DFT results

SevenNet-l3i5 (machine-learned potential) predicts that Cd4 Co3 Fe1 [P4/mmm] (remark: doubtful: it relaxed to a cell whose proportions differ from the given one's by over 8%) has a C44 of 71.30 GPa, a ν_VRH of 0.385, a polycrystalline P-wave velocity of 4.378 km/s, a transverse wave speed cT in a polycrystalline solid of 1.896 km/s and a θD from elastic constants of 253.9 K.
GGA-PBEsol gives Ag1 Cu1 Ga1 Y1 [F-43m] a bulk elastic modulus of 97 GPa.
HSE gives Pd5 Te1 V1 [P4/mmm] a maximum local spin moment of 1.942 Bohr magnetons.
GGA-PBEsol predicts that Mn2PdFe9 [P4/mmm] has a formation energy per atom of 0.1 eV/atom.
Experimentally, unstrained Na1 O4 U1 (R-3m) has a volume of 13.28 Å³/atom (diffraction). r²SCAN gives Na1 O4 U1 [R-3m] (+3.6% biaxial strain parallel to (0001)) a V/N of 14 Å3/atom.
GGA-PBEsol gives Al1 Rh2 Ta1 [P4/mmm] a formation energy per atom of -0.8 eV/atom.
Measurements on C1 O2 (solid, Pa-3) at ambient pressure find a density of 1530 kg/m³ (194 K). r²SCAN+rVV10 predicts that C1 O2 [P4_2/mnm] (at 2 gigapascals) has a unit cell dimension a of 3.988 angstrom, a unit cell dimension c of 4.506 angstrom, a mass per unit volume of 2.040 g/cm3 and an avg. NN distance rNN of 1.159 angstrom.
HSE predicts that F6 Mg1 Ti1 [R-3] has a V/N of 14 Å3/atom.
rVV10 gives Br7 Cl1 Nb2 [Cm] a computed band gap Eg of 0.8 eV.
PET-OMat-S (machine-learned potential) predicts that Ni2 Sc1 Zn1 [P4/mmm] has a C44 of 61.66 GPa and a ν_VRH of 0.326.
LAK predicts that Bi2 Ga1 Ti3 Zr3 [P-62m] has a density of electronic states g(E) within roughly 0.2 eV on either side of the Fermi level of 0.252 states/eV per atom.
PET-MAD-S 1.6 (machine-learned potential) gives N8 Y5 Zr3 [R-3m] a lowest ω_opt(Γ) (< 0 if imaginary) of 140.0 cm-1.